Boltzmann equation in r2SCAN, with Co's mass set to 192.2 predicts that Ba₃C₃CoN₃ (space group No. 176) (temperature: 300, mass of: Co, mass: 192.2) has a directionally averaged κL at room temperature from the r2SCAN phonon BTE with one element's mass altered of 2.97 W m⁻¹ K⁻¹, a largest principal value of the r2SCAN BTE lattice thermal conductivity tensor at room temperature with the mass of one element artificially altered of 4.08 W m⁻¹ K⁻¹, a lowest directional κL at room temperature (r2SCAN, phonon BTE, mass of one element altered) of 2.42 W m⁻¹ K⁻¹, a κL,max/κL,min at room temperature (r²SCAN, BTE, mass of one element modified) of 1.69, an isotopically pure average lattice thermal conductivity at room temperature (r2SCAN, BTE, one element's mass changed) of 2.98 W m⁻¹ K⁻¹ and an average frequency-normalised phonon broadening at room temperature from Boltzmann transport in r2SCAN with a modified mass for one element of 3.17 %.
DFT-HSE06 predicts that PbHo2O2 (space group Cmcm) has a formation energy of -2.7 eV/atom.
DFT-r2SCAN gives Fe₅Pt₄ (space group No. 139) a net spin moment of 1.9 Bohr magnetons per atom.
r2SCAN with the gap of HSE06, with independent particles predicts that Cu₂In₂MgS₅ (space group No. 8) has a maximum principal index of refraction at λ = 1310 nm of 2.58.
DFT-r2SCAN predicts that Sc3HfN4 (space group Pm-3m) has a computed energy band gap of 0.0 eV.
DFT-r2SCAN predicts that Ba₃NaO₆Pd (space group No. 167) has a formation energy of -2.1 eV/atom.
r2SCAN+rVV10 gives K2AgNbS4 (space group Fddd) a formation energy of -1.2 eV/atom.
DFT-r2SCAN predicts that Nb₅Te₄ (space group No. 87) has an atomic volume of 24 Å3/atom. In the lab, Nb5Te4 (I4/m) shows a volume of 21.63 Å³/atom (diffraction).